DFT results

According to DFT (PBE), orthorhombic ZnCdO$_{2}$ (space group #26) has a Voigt–Reuss–Hill shear modulus of 27.23 GPa and a Young's modulus (Voigt–Reuss–Hill average) of 75.36 GPa.
At the DFT (PBE) level, the (110) surface of Heusler LiAg2Sn (space group Fm-3m) (9.3 Å film) shows a workfunction of 4.10 eV.
At the DFT-LDA level, a sheet of CuCrTe2 (space group P-4m2) (3 layers) shows an electronic density of states near the Fermi level (within about 0.2 eV) of 0.627 states/eV per atom, a spin polarization around the Fermi energy of 99.96 % and a highest spin moment of any atom of 3.401 μ_B.
According to DFT (PBE), a (11$\bar{2}$0) slab of rhombohedral ZnHgSeTe (space group #160) (4.4 Å film) has a specific surface energy of 0.06 J/m².
According to DFT (PBEsol), a (1 1 0) slab of tetragonal TaVC$_{2}$ (space group #123) (8.6 Å film) has a mean distance to the closest neighbouring atom of 2.061 Å, a film thickness t from the outermost nuclear positions of 6.580 Å and a smallest interatomic separation of 1.929 Å.
At the DFT-LDA level, the (100) surface of Ni2GaBi (space group Pmn21) (6.1 Å film) (remark: doubtful: the k-mesh, or the interpolation on it, may be too coarse) shows an electronic density of states near the Fermi level (within about 0.2 eV) of 0.730 states/eV per atom.
At the PET-OMat-S (machine-learned potential) level, a (1 1 0) slab of cubic AlZnSc$_{2}$ (space group #225) (7.1 Å film) shows a specific surface energy of 1.24 J/m².
According to DFT (PBE), a neutral In-on-Al antisite defect (6-fold site) in monoclinic Al$_{2}$GaInO$_{6}$ (space group #8) (30-atom cell, from the pure elements) has a defect formation enthalpy ΔH$_{f}$ of 3.30 eV.
According to HSE06 hybrid DFT, a Te atom occupying an As lattice site (site 4 of 5) in trigonal AlGa$_{5}$PAs$_{5}$ (space group #156) (20% Te) has a calculated maximum gap around the Fermi energy of 0.569 eV and a calculated highest occupied to lowest unoccupied eigenvalue gap of 0.000 eV.
According to r²SCAN+rVV10, a (1 0 0) slab of tetragonal Hg$_{4}$MgTe$_{5}$ (space group #119) (9.2 Å film) has an ionization potential (IP) of 5.24 eV.
According to DFT (PBEsol), a Na atom occupying a Hf lattice site in hexagonal MoHfN$_{2}$ (space group #187) (1 in 9) has an electronic density of states near the Fermi level (within about 0.4 eV) of 0.285 states/eV per atom.
At the r2SCAN meta-GGA level, a thin (100)-oriented layer of WO$_{2}$ (about 10 Å thick, with S for the outermost O) shows a workfunction of 4.76 eV.
According to r2SCAN meta-GGA, a neutral Li interstitial defect in tetragonal NbZrBa$_{2}$O$_{6}$ (space group #123) (30-atom cell, from the pure elements) has a defect formation enthalpy ΔH$_{f}$ of 1.66 eV.
At the DFT (PBEsol) level, a thin (100)-oriented layer of Nb$_{2}$C (about 11 Å thick) shows an electronic density of states near the Fermi level (within about 0.2 eV) of 0.728 states/eV per atom.
According to rev-vdW-DF2, a Cr atom occupying a Pt lattice site (next to 2 S and 4 Se) in monoclinic Pt$_{2}$SSe$_{3}$ (space group #6) (1 in 8) has an electronic density of states near the Fermi level (within about 0.4 eV) of 0.217 states/eV per atom, a spin polarization around the Fermi energy of 9.16 %, a total spin magnetic moment of the cell of 2.828 μ_B and a highest spin moment of any atom of 2.729 μ_B.
At the DFT (PBE) level, a Ca atom occupying a Lu lattice site in rhombohedral ScLuB$_{2}$O$_{6}$ (space group #148) (1 in 4) (remark: doubtful: the moment doesn't fit the electron count, so bands are partly filled on this k-mesh) shows a total spin magnetic moment of the cell of 0.792 μ_B and a highest spin moment of any atom of 0.046 μ_B.
According to DFT (PBE), rhombohedral Al$_{7}$As$_{4}$Sb$_{3}$ (space group #160) has a calculated maximum gap around the Fermi energy of 0.474 eV and a calculated highest occupied to lowest unoccupied eigenvalue gap of 0.474 eV. Measurements on Al7As4Sb3 (alloy, F-43m) find a band gap of 1.64 eV (film, photocurrent spectrum).
At the PET-OMat-S (machine-learned potential) level, a Zn atom occupying an Al lattice site in tetragonal Al$_{4}$CuIr (space group #97) (1 in 16) shows an energy of substitution of 0.44 eV.
At the DFT (PBEsol) level, a neutral native Ti interstitial in B27 TiSi (32-atom cell) shows an electronic density of states near the Fermi level (within about 0.4 eV) of 0.515 states/eV per atom.
At the DFT (PBE) level, an O atom occupying a N lattice site (next to 4 Ge) in rhombohedral SnGe$_{5}$N$_{8}$ (space group #166) (1 in 16) shows an a of 5.982 Å, a c lattice constant of 14.94 Å, an average distance from the dopant site to its 4 nearest neighbors of 2.130 Å and a relative variation of the volume per atom of 1.734 %.
At the vdW-DF2 level, rhombohedral TiVCN (space group #160) shows an electronic density of states near the Fermi level (within about 0.2 eV) of 0.410 states/eV per atom and a mean Fermi velocity ⟨v$_{F}$⟩ of 4.334 10⁵ m/s.
At the DFT (PBE) level, a neutral O-site vacancy (3-fold site) in β-V$_{2}$Mn$_{2}$O$_{7}$ (space group #12) (33-atom cell) shows a largest displacement magnitude among host-lattice atoms of 0.452 Å.
According to DFT-LDA, the (11-20) surface of PbCdTe2 (space group R-3m) (6.6 Å film) (remark: doubtful: it includes the strain energy of another functional's geometry) has a specific surface energy of 0.53 J/m².
At the DFT (PBE) level, rock salt HoN (remark: doubtful) shows an electronic density of states near the Fermi level (within about 0.2 eV) of 2.447 states/eV per atom and a spin polarization around the Fermi energy of -97.52 %.
At the BLYP level, rhombohedral CrTiC$_{2}$ (space group #166) shows a calculated E$_{g}$ of 0.00 eV.
At the HSE06@PBE level, a (0 0 1) slab of monoclinic GeSi$_{2}$ (space group #15) (12.9 Å film, hydrogen-capped) shows an ionization potential (IP) of 4.78 eV.
According to PBE+D3(BJ), an atomically thin sheet of trigonal SiSSe (space group #156) (3 layers) (remark: doubtful) has an electron affinity χ of 5.73 eV.
According to PET-OMat-S (machine-learned potential), tetragonal Pd$_{3}$Al$_{2}$ (space group #139) has an average volume per atom of 14.7 Å³/atom.
At the r²SCAN+rVV10 level, the (11-20) surface of Ga2NAs (space group P3m1) (3.6 Å film) shows an electron affinity χ of 3.19 eV.
According to PBE+D3(BJ), monoclinic AgP$_{2}$SbSe$_{6}$ (space group #5) has a hole conductivity effective mass (directional harmonic mean) of 0.745 mₑ.
At the DFT (PBEsol) level, a Ru atom occupying a Co lattice site in cubic Cu$_{2}$Co (space group #225) (12.5% Ru) (remark: doubtful: differences from other cells or methods may come from unequal k-meshes, smearings or other settings) shows a total spin magnetic moment of the cell of 12.97 μ_B and a highest spin moment of any atom of 1.495 μ_B.
According to DFT-LDA, a sheet of Bi2Te2S (space group R3m) (2 layers) has a cleavage energy E$_{cl}$ of 0.43 J/m².